Q: What does r²SCAN give for a neutral N interstitial in Ti2CrCN2 in Immm (30-atom cell, from the pure elements)?
A: The energy of formation is 3.66 eV.

Task: estimate the r²SCAN result for a lead substitutional on thallium (PbTl) in PdAgTl2Cl6 in Fm-3m (substituted fraction x = 1/8) (remark: doubtful).
Answer: substitution energy 0.01 eV

Q: What does MGGAC give for the (100) surface of RbO4Br in Pnma (film thickness 4.7 Å)?
A: The ionization potential is 8.18 eV.

Q: What does rev-vdW-DF2 give for Fe substituting for Si in Mn3Si in Fm-3m (1 in 8) (remark: doubtful)?
A: The N(E) within ~0.4 eV of EF is 1.032 states/eV per atom, the DOS spin polarization near EF is 67.56 %, the total magnetic moment per cell is 11.95 μB and the largest single-site spin moment (m_max) is 2.486 μB.

Q: What does HISS give for the (010) surface of Ba3MoO6 in C2/m (film thickness 6.0 Å) (remark: doubtful: it includes the strain energy of another functional's geometry)?
A: The specific surface energy is 0.56 J m⁻².

Q: What does r²SCAN give for the (110) surface of Y2TeSe in P4mm (5.8 Å film) (remark: doubtful)?
A: The WF is 3.12 eV.

Task: estimate the LDA result for N substituting for O (2-fold site) in CsFeS2O8 in P-3 (12.5% N) (remark: not the ground state).
Answer: total magnetic moment per cell 4 μB and largest single-site spin moment (m_max) 3.377 μB

Q: What does r²SCAN give for a boron substitutional on carbon (BC) in BaCF in C2/m (substituted fraction x = 1/8)?
A: The substitution energy is 2.39 eV.

Task: estimate the PBEsol+D3(BJ) result for Bi substituting for Sn (site 1 of 2) in Sn3SiO8 in Immm (1 in 9).
Answer: computed largest spacing between adjacent energy levels near the Fermi level 0.575 eV and computed energy gap between occupied and unoccupied states 0.000 eV

Task: estimate the HSE06 result for the (101) surface of Mg4GaSn in P4/mmm (film thickness 15.2 Å).
Answer: WF 3.69 eV

Q: What does r²SCAN give for the (110) surface of Sc8C2O in C2/m (16.8 Å film)?
A: The mean nearest-neighbour distance is 2.210 Å, the film thickness measured between the outermost atomic centers is 15.68 Å and the shortest interatomic distance is 2.116 Å.

Task: estimate the HSE06 result for neutral scandium on the manganese site (ScMn) in thiospinel Sc2MnS4 (periodic cell with 28 atoms) (remark: not the ground state; doubtful: the moment doesn't fit the electron count, so bands are partly filled on this k-mesh).
Answer: computed largest spacing between adjacent energy levels near the Fermi level 2.113 eV, computed energy gap between occupied and unoccupied states 0.000 eV, total magnetic moment per cell 15.25 μB and largest single-site spin moment (m_max) 4.452 μB

Q: What does PBEsol give for TaNbN2 in P-3m1?
A: The N(E) within ~0.4 eV of EF is 0.286 states/eV per atom.

Task: estimate the PBEsol+D3(BJ) result for a slab model of the (110) surface of HgTl (ca. 11 Å thick, outermost mercury exchanged for lithium) (remark: doubtful).
Answer: N(E) within ~0.2 eV of EF 0.412 states/eV per atom

Task: estimate the r²SCAN result for the (10-10) surface of α2-Ti3Al (film thickness 4.9 Å).
Answer: computed band gap Eg 0.00 eV
When bulk Ti3Al (P63/mmc) is measured, the band gap is 0 eV (metallic, no gap).

Task: estimate the PBEsol result for a copper substitutional on silver (CuAg) in K3Ag2F7 in Ccce (substituted fraction x = 1/4) (remark: doubtful).
Answer: total magnetic moment per cell 0.742 μB and largest single-site spin moment (m_max) 0.720 μB

Q: What does PBEsol give for a (100) film of Ti5Sn (about 8 Å thick, with Hf for the outermost Ti)?
A: The N(E) within ~0.2 eV of EF is 1.116 states/eV per atom.

Q: What does PBEsol give for a rhodium substitutional on cobalt (Rh_Co) in VCo3 in Pm-3m (substituted fraction x = 1/24)?
A: The substitution energy is -0.04 eV.

Q: What does PBEsol+DMFT give for neutral nickel on the silicon site (NiSi) in SrNi3Si2 in P6_3/mmc (periodic cell with 36 atoms)?
A: The largest long-lived d-shell local moment in the paramagnetic state is 0.155 μB and the largest instantaneous d-shell magnetic moment is 1.012 μB.

Q: What does HISS give for an iron substitutional on titanium (FeTi) (site 2 of 2) in Zr4Ti3N7 in P-1 (substituted fraction x = 1/6)?
A: The largest single-site spin moment (m_max) is 3.514 μB.

Q: What does PBEsol+D3(BJ) give for a potassium substitutional on bismuth (KBi) in rhombohedral Bi2Se3 in R-3m (substituted fraction x = 1/14) (remark: doubtful: it includes the strain energy of another functional's geometry)?
A: The substitution energy is 0.20 eV.

Task: estimate the HSEsol result for 6H-Ba4Ta2O9 in P6_3/m.
Answer: computed largest spacing between adjacent energy levels near the Fermi level 5.645 eV and computed energy gap between occupied and unoccupied states 5.645 eV

Q: What does HISS give for MgZn3O4 in I4/mmm?
A: The computed band gap Eg is 4.19 eV.
In the lab, Mg0.25Zn0.75O (alloy, wurtzite, P63mc) shows a band gap of 3.8 eV (film, 300 K, optical absorption).

Task: estimate the MS1 result for MnNi3TeSe3 in R3m (remark: doubtful: it includes the strain energy of another functional's geometry).
Answer: formation energy referenced to the P-43m phases of MnNi3Se4 and MnNi3Te4 12.73 meV per atom